Simulation summary

crystal  space group  lab value  functional  cell volume per atom [Å³/atom]
marcasite-type NiSb₂  -  volume = 19.00 Å³/atom (diffraction)  DFT-PBEsol  20.6
ordered CdSe₀.₅Te₀.₅  R3̄m  -  DFT-r2SCAN  25.5